| formula | space group | system | functional | remark | result | expt. |
|---|---|---|---|---|---|---|
| Cu7Ni | Fm-3m, no. 225 | - | AM05 | - | formation energy per atom 0.00 eV atom⁻¹ | - |
| CdCu2S2Se2Ti | Fmm2, no. 42 | - | DFT-LDA | without LO-TO splitting | top zone-centre optical mode 419 cm-1 | - |
| AgGaSrZn | R3m, no. 160 | - | DFT-LDA | - | average DOS within approximately ±0.2 eV of the Fermi level 0.491 states/eV per atom; ⟨v_F⟩ 5.754 10⁵ m/s | - |
| Rb2Au6Se3S | Cm | - | DFT (r2SCAN) | - | polycrystalline shear wave velocity 0.844 km s⁻¹; θ_D^el 91.44 K | - |
| AgHfZr4 | P4/mmm, no. 123 | - | hybrid DFT (HSE06) | - | bulk elastic modulus 98 GPa | - |
| MgSbSr | I4/mmm, no. 139 | - | DFT (PBEsol) | - | lowest zone-center optical phonon frequency (negative if imaginary) 63.65 cm-1 | - |
| Li2PbGeS4 | I-42m | -1.2% uniaxial strain along [001] | PET-OMAD-S (machine-learned potential) | - | ΔE vs. the undeformed cell 0.311 meV atom⁻¹; stress along the uniaxial loading direction (positive for tension) -0.404 GPa | - |
| AuGaSe2 | I-42d, no. 122 | - | hybrid DFT (HSE06) | doubtful: the gap is so narrow that the bands may be inverted | conduction-band effective mass 0.04 m_0 | - |
| CSi3 | P2/m | - | GFN1-xTB (tight binding) | doubtful: it relaxed to a cell whose proportions differ from the given one's by over 8% | average volume per atom 15.0 A^3/atom | - |
| NbAu2 | P6/mmm | - | DFT (PBEsol) | - | average DOS within approximately ±0.2 eV of the Fermi level 0.326 states/eV per atom; ⟨v_F⟩ 5.987 10⁵ m/s | - |
| Co4FeZn3 | P4/mmm, no. 123 | - | DFT (r2SCAN) | doubtful | bulk elastic modulus 153 GPa | - |
| Ba2Ge3Rh2Si3 | C2, no. 5 | uniaxial strain ∥ [001]: -1.5% | DFT (PBEsol) | - | calculated electronic band gap 0.00 eV | - |
| CGeNbTi | P-3m1, no. 164 | - | PET-OMat-S (machine-learned potential) | without LO-TO splitting | top zone-centre optical mode 625 cm-1 | - |
| Al2MoNb4W5 | Cm, no. 8 | - | DFT (PBEsol) | - | average volume per atom 16.1 A^3/atom | - |
| BiBr4Lu3O4 | I4mm, no. 107 | - | DFT (PBEsol) | - | orientationally averaged effective hole mass (harmonic average) 1.219 m_0 | - |
| COZr2 | P4mm, no. 99 | - | DFT (PBEsol) | - | average volume per atom 12.2 A^3/atom | - |
| corundum-type V2O3 | R-3c | - | hybrid DFT (HSE06) | doubtful | calculated electronic band gap 1.10 eV | V2O3 (C2/c): band gap = 0.6 eV (at an unstated temperature) |
| CY2 electride | - | (0001) biaxial strain, ε = +1.6% | hybrid DFT (HSE06) | without LO-TO splitting | top zone-centre optical mode 382 cm-1 | - |
| Hg6S2Se3Te | P3m1, no. 156 | - | mBEEF | - | calculated electronic band gap 0.00 eV | - |
| Na2S2O5 | P21/m | - | DFT (PBEsol) | - | direction-averaged optical dielectric constant 2.640; n_∞ (orientational average) 1.625 | - |
| CaCoMnGe2 | I-4m2 | +1% biaxial strain in the (001) plane | PET-OMat-S (machine-learned potential) | - | average volume per atom 17.2 A^3/atom | - |
| Nb2V | I4/mmm, no. 139 | - | hybrid DFT (HSE06) | - | formation energy per atom 0.05 eV atom⁻¹ | - |
| Pb3HgSTe3 | Amm2 | - | PET-OMAD-S (machine-learned potential) | - | formation energy per atom -0.30 eV atom⁻¹ | - |
| GaI4NaRb2 | P2/m, no. 10 | - | DFT (PBEsol) | - | lowest zone-center optical phonon frequency (negative if imaginary) 25.85 cm-1; direction-averaged optical dielectric constant 3.828; n_∞ (orientational average) 1.957 | - |